Calculated properties

r2SCAN+rVV10 predicts that Dy3GaO6 [Cmc21] has a bulk modulus K of 162 GPa. r2SCAN meta-GGA gives Ti2Ta2NbC5 [R3m] a bulk modulus K of 300 GPa. r2SCAN meta-GGA gives LaNi4Rh [Cmmm] a bulk modulus K of 153 GPa. r2SCAN meta-GGA predicts that orthorhombic LaFeO3 has a bulk modulus K of 175 GPa. Experimentally, it has a bulk modulus of 172 GPa (high-pressure diffraction). r2SCAN meta-GGA gives Ag3Au7 [C2/m] a bulk modulus K of 138 GPa. r2SCAN meta-GGA predicts that Na2Si2O5 [Pna21] has a bulk modulus K of 42 GPa. r2SCAN+rVV10 predicts that Th2In [I4/mcm] has a bulk modulus K of 70 GPa. r2SCAN+rVV10 predicts that ZrTaC2 [R-3m] has a bulk modulus K of 288 GPa. r2SCAN meta-GGA predicts that Y2W3Si4 [Pnma] has a bulk modulus K of 173 GPa. r2SCAN meta-GGA gives Mn6GaSnC2 [P4/mmm] a bulk modulus K of 104 GPa. r2SCAN meta-GGA gives Nb2RhGa3 [P63/mmc] a bulk modulus K of 184 GPa. r2SCAN+rVV10 gives MgP2 [Pna21] a bulk modulus K of 60 GPa. r2SCAN meta-GGA gives La18Mn8GaSb36 [C2] a bulk modulus K of 56 GPa. r2SCAN meta-GGA predicts that La2MgNi9 [R3m] has a bulk modulus K of 129 GPa. r2SCAN+rVV10 predicts that Na2VF5 [P21/c] has a bulk modulus K of 51 GPa. DFT (PBEsol) predicts that V8C7 [P4332] has a bulk modulus K of 271 GPa.